Simulation summary

Within r²SCAN+D3(BJ), MgHg5Se4Te2 in No. 157 is found to have a volume per atom of 30.4 Å^3/atom.
NaCaSeCl in No. 160 was studied in MS2, where its formation energy per atom equals -1.95 eV atom⁻¹.
Within GGA-PBEsol, Sr2CN2F2 in No. 164 (under uniaxial strain of -0.5% in the [1-100] direction) is found to have a volume per atom of 16.5 Å^3/atom.
Within HSE, NiPt2Rh in No. 123 is found to have a net magnetization of 0.36 Bohr magnetons per atom.
HgSc2SeTe3 in No. 1 was studied in HSE, where its computed electronic band gap equals 1.73 eV.
Within LDA, Mg2CdZnTe4 in No. 38 is found to have a me* of 0.12 m_e.
Within GGA-PBEsol, SrCaAsI in No. 160 is found to have a formation energy per atom of -1.51 eV atom⁻¹.
Sr3SiO5 in No. 215 was studied in r²SCAN, where its me* equals 0.42 m_e.
Within GGA-PBEsol, FePt2Ni in No. 123 is found to have an electronic density of states near the Fermi level (within about 0.2 eV) of 0.873 states/eV per atom, a mean carrier speed at the Fermi energy of 3.463 10⁵ m/s, a DOS spin polarization near EF of -56.24 % and a maximum site-projected spin moment of 3.166 μ_B.
RbKAs2F8 in No. 5 was studied in GGA-PBEsol, where its computed electronic band gap equals 4.71 eV.
Within MS-PBEl, YScZr in No. 107 is found to have a volume per atom of 27.0 Å^3/atom.
Within PET-OMAD-S (machine-learned potential), KBiSTe in No. 160 is found to have a Voigt–Reuss–Hill shear modulus of 17.93 GPa, an E_Hill of 44.95 GPa, an elastic constant C11 of 58.39 GPa, an elastic constant C12 of 16.40 GPa, an elastic constant C13 of 19.10 GPa and an elastic constant C33 of 47.97 GPa.
AlSb in No. 216 (under biaxial strain of -0.75% in the (110) plane) was studied in r²SCAN, where its lowest zone-center optical phonon frequency (negative if imaginary) equals 316.5 cm^-1, its average ε∞ equals 10.15 and its n∞ (orientational average) equals 3.186. Measurements on unstrained AlSb (zincblende, F-43m) find an electronic permittivity of 10.24 (from refractive index) and a refractive index of 3.4 (at 785 nm).
CsPbCO3F in No. 187 (under biaxial strain of +1.5% in the (0001) plane) was studied in PBEsol0 (remark: without LO-TO splitting), where its highest Γ-point phonon frequency equals 1484 cm^-1. Experimentally, unstrained CsPbCO3F (P-6m2) has a highest zone-centre phonon of 1407 cm⁻¹ (vibrational spectroscopy).
Within MACE-MPA-0 (machine-learned potential), WMo2Cr in F-43m is found to have a lowest zone-center optical phonon frequency (negative if imaginary) of 178.6 cm^-1.
Within vdW-DF-cx, LaRhSi in No. 129 (remark: doubtful: it relaxed to a cell whose proportions differ from the given one's by over 8%) is found to have a formation energy per atom of -0.93 eV atom⁻¹.
TaPt in P4/mmm was studied in r²SCAN, where its θD from the mean sound velocity equals 335.0 K.
YCu5Te in P4/mmm was studied in r²SCAN, where its electronic density of states near the Fermi level (within about 0.2 eV) equals 0.434 states/eV per atom.
Hg2Mg2Se3Te in No. 115 (under biaxial strain of +1.6% in the (100) plane) was studied in LDA (remark: doubtful: differences from other cells or methods may come from unequal k-meshes, smearings or other settings), where its lowest zone-center optical phonon frequency (negative if imaginary) equals 18.67 cm^-1.
Within GGA-PBEsol, WMoRuCo in No. 25 is found to have a lowest zone-center optical phonon frequency (negative if imaginary) of 89.38 cm^-1, a λep of 0.942 and an electron MFP at 300 K of 2.704 nm.
In2HfBr6 in No. 12 was studied in HSE, where its computed minimum vertical band gap equals 3.672 eV and its directional harmonic mean hole mass ⟨1/mh*⟩⁻¹ equals 1.312 m_e.
Within HSE, In5Ga2As7 in No. 160 is found to have a computed minimum vertical band gap of 0.379 eV.
Within r²SCAN+D3(BJ)-ATM, Cu2Al2TeSeS2 in No. 1 is found to have a volume per atom of 20.9 Å^3/atom.
Within r²SCAN, SrO4 in No. 10 is found to have a lattice parameter a of 3.444 Å, a b of 3.493 Å, a D_calc of 3.384 g/cm3 and a β angle of the conventional unit cell of 96.61 °.
Within HSE, L12 Fe3Ga (under biaxial strain of +2% in the (001) plane) is found to have a volume per atom of 12.7 Å^3/atom. Experimentally, unstrained Fe3Ga (Pm-3m) has a volume of 12.45 Å³/atom (diffraction).
Within PET-OMat-S (machine-learned potential), cubic BaFeO3 in No. 221 (under biaxial strain of +1.2% in the (111) plane) (remark: without LO-TO splitting) is found to have a highest Γ-point phonon frequency of 415 cm^-1.
Within GGA-PBEsol, YRh2NiB in No. 123 is found to have a bulk resistivity × MFP, basal plane of 68.28 10⁻¹⁶ Ω m², a ρ0λ along c of 130.5 10⁻¹⁶ Ω m², a Poisson's ratio νH in the Hill approximation of 0.304, a longitudinal sound speed in the polycrystalline material of 5.872 km s⁻¹, a polycrystalline transverse sound velocity of 3.115 km s⁻¹ and a θD from the mean sound velocity of 433.7 K.
Within PBEsol+D3(BJ), MgCd2S2Se in No. 44 is found to have a formation energy per atom of -0.84 eV atom⁻¹.
ordered ZrTe0.75S0.25 in No. 6 was studied in HSE (remark: doubtful: the cell and its end members may not have kept one structure), where its ZrTe–ZrS mixing energy (Pnma endmembers as reference) equals 76.82 meV atom⁻¹.
Within rVV10, HfMoSe2Te2 in No. 164 is found to have a lowest zone-center optical phonon frequency (negative if imaginary) of 23.68 cm^-1.
hcp Co in No. 194 (under uniaxial strain of -2% in the [1-100] direction) was studied in GGA-PBEsol, where its lattice parameter a equals 2.427 Å, its lattice constant c equals 3.978 Å, its D_calc equals 9.511 g/cm3, its average nearest-neighbor distance equals 2.427 Å, its shortest Co–neighbor distance in the first coordination shell equals 2.427 Å and its distance from cobalt to the furthest atom in its first coordination sphere equals 2.480 Å. In the lab, unstrained Co (P63/mmc) shows a density of 8.7 g/cm³ (cast). In the lab, unstrained Co (hcp, P63/mmc) shows a = 2.507, c = 4.07 Å (298 K, average of several determinations).
PbBr3 in C2/m (+3.38% shear strain between [100] and [010]) was studied in evGW0@PBEsol, where its computed electronic band gap equals 3.44 eV.